{"formula": "BaYCuTe₃", "sg": "Cmcm", "xc": "r2SCAN", "least Grüneisen parameter of a zone-centre line above 50 cm⁻¹": 0.51, "highest zone-centre line's Grüneisen parameter": 1.07, "highest zone-centre line's slope with pressure [cm⁻¹ per GPa]": 4.79, "highest vibration at Γ, without the longitudinal shift [cm⁻¹]": 172, "slope with pressure of the highest Raman-active line [cm⁻¹ per GPa]": 4.03, "bulk modulus under hydrostatic pressure [GPa]": 39}
{"formula": "Ba₂W₂N₅", "sg": "C2/m", "xc": "r2SCAN+rVV10", "remark": "without scattering by electrons", "lattice thermal conductivity along a at 300 K by the Boltzmann equation in r2SCAN [W/(m K)]": 2.17, "lattice thermal conductivity along b at 300 K by the Boltzmann equation in r2SCAN [W/(m K)]": 2.62, "lattice thermal conductivity along c at 300 K by the Boltzmann equation in r2SCAN [W/(m K)]": 2.09, "mean lattice thermal conductivity with one isotope of each element at 300 K by the Boltzmann equation in r2SCAN [W/(m K)]": 2.28, "lattice thermal conductivity in its best direction at 300 K by the Boltzmann equation in r2SCAN [W/(m K)]": 2.62}
{"formula": "Cu2CoSiO5", "sg": "P21", "xc": "r2SCAN+U", "largest atomic moment [μB]": 2.60, "magnetisation [T]": 0.00, "lead of parallel spins over the best other order [meV per magnetic atom]": -18}
{"formula": "Pt₂Bi₃Sb(010) surface", "sg": "P2₁", "xc": "r2SCAN", "surface energy [J/m2]": 0.65}
{"formula": "Zn₂Sc₂O₅", "sg": "R3m", "xc": "HSE06, of the electrons alone, at long wavelengths", "birefringence": 0.042, "refractive index": 1.939}
{"formula": "ZrW₇", "sg": "Im3̄m", "xc": "r2SCAN", "calculated band gap [eV]": 0.00}
{"formula": "NiTiTeO₆", "sg": "P4₂nm", "xc": "r2SCAN+U", "shear modulus [GPa]": 97, "Young's modulus [GPa]": 251}
{"formula": "Ba3Fe3TaSi2O14", "sg": "P321", "xc": "r2SCAN", "shear modulus [GPa]": 40, "Young's modulus [GPa]": 105}
{"formula": "K₃SbSe₃", "sg": "P2₁3", "xc": "r2SCAN+rVV10", "net moment [μB/atom]": 0.00}
{"formula": "LaIrCu", "sg": "Pnma", "xc": "r2SCAN", "shear modulus [GPa]": 27, "Young's modulus [GPa]": 74}
{"formula": "ScTeS", "sg": "Cmcm", "xc": "r2SCAN+rVV10", "energy of formation [eV/atom]": -1.54}
{"formula": "Cs2Sb3Te6", "sg": "C2/m", "xc": "r2SCAN+rVV10", "plasma frequency along a [eV]": 2.28, "plasma frequency along b [eV]": 2.27, "plasma frequency along c [eV]": 0.72, "highest plasma frequency of any direction [eV]": 2.28}
{"formula": "Pd8InBi2", "sg": "Immm", "xc": "Ziman's formula (on r2SCAN's electron-phonon coupling, with PBEsol's spin-orbit correction)", "rise of the phonon-limited resistivity with temperature at 300 K in r2SCAN, with any correction for spin-orbit coupling [% per K]": 0.344}
{"formula": "OsAl₃(111) surface", "sg": "P4₂/mnm", "xc": "r2SCAN", "surface energy [J/m2]": 1.76}
{"formula": "TiSnSi", "sg": "C2/c", "xc": "PBEsol", "density [g/cm³]": 6.27, "energy above competing phases [meV/atom]": 254, "states at Fermi level [per eV per atom]": 0.41}
{"formula": "Sc₂Ni₂Ge₃", "sg": "Cmcm", "xc": "r2SCAN", "phonon-limited resistivity at 300 K [μΩ cm]": 61.5}
{"formula": "Sc₂InO(061) surface", "sg": "Cmcm", "xc": "r2SCAN", "work function [eV]": 3.33}
{"formula": "tricalcium uranate", "sg": "R3̄", "xc": "r2SCAN with spin-orbit coupling", "share of Rashba's pattern in the conduction edge's spins in r2SCAN [%]": 0.00, "valley splitting of the valence edge in r2SCAN [meV]": 0.000}
{"formula": "RuAs₄", "sg": "C222₁", "xc": "r2SCAN", "shear modulus [GPa]": 81, "Young's modulus [GPa]": 198}
{"formula": "manganese(III) arsenate", "sg": "P2₁/c", "xc": "r2SCAN+U", "shear modulus [GPa]": 46, "Young's modulus [GPa]": 114}
{"formula": "TiVB₃(170) surface", "sg": "Cmcm", "xc": "r2SCAN", "work function [eV]": 4.62}
{"formula": "ZrSnO4", "sg": "P2/c", "xc": "r2SCAN with independent particles and HSE06's gap", "Abbe number": 39.6, "spread of the onset of absorption between polarisations [eV]": 0.18, "electronic permittivity by independent particles": 4.02, "limiting solar efficiency of a film 500 nm thick [%]": 0.0, "absorption coefficient at 589 nm [per μm]": 0.00}
{"formula": "potassium scandium tungstate", "sg": "P3̄m1", "xc": "r2SCAN+rVV10", "density [g/cm³]": 4.72, "energy above competing phases [meV/atom]": 68, "cohesive energy [eV/atom]": 6.42}
{"formula": "Rb2AgLuF6", "sg": "I4/m", "xc": "HSE06", "volume [Å³/atom]": 18.8}
{"formula": "CaGa2Se4", "sg": "I-4", "xc": "HSE06", "calculated least direct gap [eV]": 3.24}
{"formula": "Sb2Te3", "sg": "R-3m", "case": "temperature: 300", "xc": "HSE06+D3", "lattice thermal conductivity in its best direction at 300 K by the Boltzmann equation in HSE06 [W/(m K)]": 2.39, "mean lattice thermal conductivity with one isotope of each element at 300 K by the Boltzmann equation in HSE06 [W/(m K)]": 2.05, "share of the heat-carrying phonons' scattering that is by four-phonon collisions at 300 K by the Boltzmann equation in HSE06 [%]": 8.2, "free path beyond which half of the heat is carried at 300 K by the Boltzmann equation in HSE06 [nm]": 11.5, "lattice thermal conductivity along a at 300 K by the Boltzmann equation in HSE06 [W/(m K)]": 2.39, "lattice thermal conductivity along b at 300 K by the Boltzmann equation in HSE06 [W/(m K)]": 2.39, "experiment": "thermal conductivity 4 W/(m K) (in the basal plane, bulk, approximate)"}
{"formula": "MnP-type tungsten phosphide", "xc": "r2SCAN", "density [g/cm³]": 12.27, "energy above competing phases [meV/atom]": 34, "cohesive energy [eV/atom]": 6.07, "states at Fermi level [per eV per atom]": 0.37, "experiment": "density 12.06 g/cm³ (MnP type, direct density measurement)"}
{"formula": "LiMnHfSe₄", "sg": "Imma", "xc": "r2SCAN", "volume [Å³/atom]": 23.2}
{"formula": "BaZn₃Al₂", "sg": "Cmcm", "xc": "phonons alone in r2SCAN, at 300 K", "mean free path of electrons at 300 K in r2SCAN, with any correction for spin-orbit coupling [nm]": 7.6, "phonon-limited resistivity at 300 K [μΩ cm]": 35.64}
{"formula": "eitelite Na₂Mg(CO₃)₂", "xc": "HSE06", "volume [Å³/atom]": 10.5, "experiment": "volume 10.52 Å³/atom (diffraction)"}
{"formula": "La₂ZnBi₄", "sg": "P4̄m2", "xc": "PBEsol", "logarithmic mean energy of the phonons that couple [meV]": 8.7, "product of λ and the phonons' mean square energy [meV²]": 34}
{"formula": "InSnS3", "sg": "P-31m", "xc": "Boltzmann equation in r2SCAN+rVV10", "share of the lattice thermal conductivity that is tunnelling between modes at 300 K by the Boltzmann equation in r2SCAN [%]": 4.21, "ratio of the lattice thermal conductivity in r2SCAN with dispersion forces at 300 K in the best direction to that in the worst": 4.85, "lattice thermal conductivity in its worst direction at 300 K by the Boltzmann equation in r2SCAN [W/(m K)]": 1.17, "mean width of the phonons, as a share of their frequency, in r2SCAN with dispersion forces at 300 K [%]": 2.5, "mean lattice thermal conductivity at 300 K by the Boltzmann equation in r2SCAN [W/(m K)]": 4.18}